Simulation summary

Compound	Space group	System	experiment	Functional	Remark	Result
indium antimonide (InSb)	-	film, in (110) orientation,, thickness of about 9 Å, with substitution of the outermost Sb by Bi	-	PBE	-	electron affinity 3.65 eV
GeZrO₄	#65	(100) slab, film thickness 6.6 Å	-	HSE06@PBE	-	calculated smallest direct gap 3.238 eV
zincochromite (ZnCr₂O₄)	-	neutral missing O atom (v_O), periodic cell with 28 atoms	-	PBE	not the ground state	net spin moment of the cell 24 μB; largest spin moment on one atom 3.125 μB
GeS	#160	neutral H interstitial (Hᵢ), 32-atom cell, Ge-rich growth conditions	-	optB86b-vdW	doubtful: it includes the strain energy of another functional's geometry	defect formation energy 1.81 eV
SnGe₂SiO₈	#2	-	-	PBEsol	-	lattice constant a 4.474 Å; lattice constant b 5.302 Å; lattice constant c 5.303 Å; density 6.023 g/cm³; mean distance to the nearest neighbour 1.844 Å; mean distance from Ge to its 6 nearest neighbours 1.906 Å
rock-salt BaSe	-	neutral missing Ba atom (v_Ba), periodic cell with 32 atoms	-	PBEsol	-	mean outward shift of the defect site's first shell of neighbours 0.131 Å; largest shift of a host atom 0.131 Å
potassium thallium iodide (KTlI₂)	#123	(110) slab, film thickness 12.2 Å	-	PBE	-	mean distance to the nearest neighbour 3.578 Å; distance between the film's outermost nuclei 9.162 Å; shortest distance between two atoms 3.488 Å
lanthanum cobalt germanide (LaCo₂Ge₂)	#139	(100) slab, film thickness 4.0 Å	-	r2SCAN	doubtful	density of states within about 0.2 eV of the Fermi level 1.091 states/eV per atom
Li4TeSeO8	Amm2	-	-	r2SCAN	doubtful	hole mass (harmonic mean over directions) 2.546 m_e
In₃P₂Sb	#156	-	-	PBEsol	-	lattice constant a 4.302 Å; lattice constant c 10.60 Å; density 5.164 g/cm³; mean distance to the nearest neighbour 2.587 Å; shortest distance between two atoms 2.537 Å
CsCl-type ScRu	-	-	volume 16.43 Å³/atom (diffraction)	SevenNet-l3i5 (machine-learned potential)	-	volume 16.6 Å³ per atom
Zr2S3O	Pmc21	-	-	r2SCAN	-	mean distance from S to its 3 nearest neighbours 2.703 Å
Cu	-	film, in (111) orientation,, approximately 8 Å thick	-	MS2	-	work function 4.90 eV
ordered ScAs₀.₂₅P₀.₇₅	#221	-	-	LDA	-	energy of formation -1.59 eV per atom
HfSSe	-	nanosheet	-	PBEsol	doubtful	ionization potential 6.56 eV
MnFeNi	I4mm	neutral Ni-on-Mn antisite, 54-atom cell	-	PBE	doubtful	net spin moment of the cell 0.345 μB
ordered Cd₀.₅Zn₀.₅O	#8	neutral missing Cd atom (v_Cd), +3% biaxial epitaxial strain on (101̄0) (ordered-phase indexing), 36-atom simulation cell	-	r2SCANh	-	net spin moment of the cell 2 μB; largest spin moment on one atom 0.465 μB
scandium gallium tantalum oxide (ScGaTa₂O₈)	#8	-	-	SevenNet-0 (machine-learned potential)	doubtful: the cell and its end members may not have kept one structure	energy of mixing from ScTaO4 and GaTaO4 in the Cmc21 structure -10.46 meV/atom
intermetallic NiZnAl₄	#97	Cd at the Zn position (Cd_Zn), 1 in every 4 substituted	-	optB88-vdW	-	density of states within about 0.4 eV of the Fermi level 0.375 states/eV per atom
In₂Al₃PAs₄	#44	(010) slab, film thickness 6.2 Å	-	PBE	-	electron affinity 4.85 eV
GeCrTe3	R-3	sheet, 2 layers	-	PBE+D3(BJ)	doubtful: the gap is so narrow that the bands may be inverted	mean electron mass 0.67 electron masses
intermetallic TlBi₂	#191	neutral Bi-on-Tl antisite defect (Bi_Tl), 36-atom cell, Bi-rich growth conditions	-	PET-MAD-S 1.6 (machine-learned potential)	-	defect formation energy 0.64 eV
intermetallic Fe₃Co₂Ni	#123	Pt at the Fe position (Pt_Fe) (next to 4 Co, 6 Fe and 4 Ni), doped with 16.7% platinum	-	PBEsol	-	lattice constant a 2.671 Å; lattice constant c 9.495 Å; mean distance from the doped site to its 14 nearest neighbours 2.693 Å; change in volume per atom 2.924 %
ordered Si₀.₅Ge₀.₅	#164	(112̄0) slab, H-terminated 7.9 Å slab	-	HSE06	-	electron affinity 3.06 eV
cubic K₃Sb	#225	(110) slab, film thickness 17.4 Å	-	LAK	doubtful: it includes the strain energy of another functional's geometry	surface energy 0.27 J/m²
niobium selenide (NbSe₂)	#194	-	a = 3.442, c = 12.547 Å, density 6.3 g/cm³	PBE+D3(BJ)	-	lattice constant a 3.419 Å; lattice constant c 12.13 Å; density 6.782 g/cm³; mean distance to the nearest neighbour 2.590 Å; mean spacing of the layers 6.067 Å
B19 MoIr	-	(001) slab, film thickness 9.7 Å	-	PBE	-	mean distance to the nearest neighbour 2.705 Å; distance between the film's outermost nuclei 7.829 Å; shortest distance between two atoms 2.689 Å
intermetallic SrHf₅	#10	-	-	PBEsol	-	volume 24.2 Å³ per atom
t-HfO₂	-	(100) slab, film thickness 3.5 Å	HfO2 (phase not stated): electron affinity 2.7 eV	HSE06@PBE	-	electron affinity 1.59 eV
NaLiMg2V2O8	Amm2	-	-	PW91	-	calculated band gap 3.47 eV
indium nitride (InN)	#216	(110) slab, film thickness 14.1 Å	-	LDA	doubtful: it includes the strain energy of another functional's geometry	surface energy 1.61 J/m²
InGaAlSb3	Imm2	(100) surface, 11.1 Å film	-	PBE	-	ionization potential 4.55 eV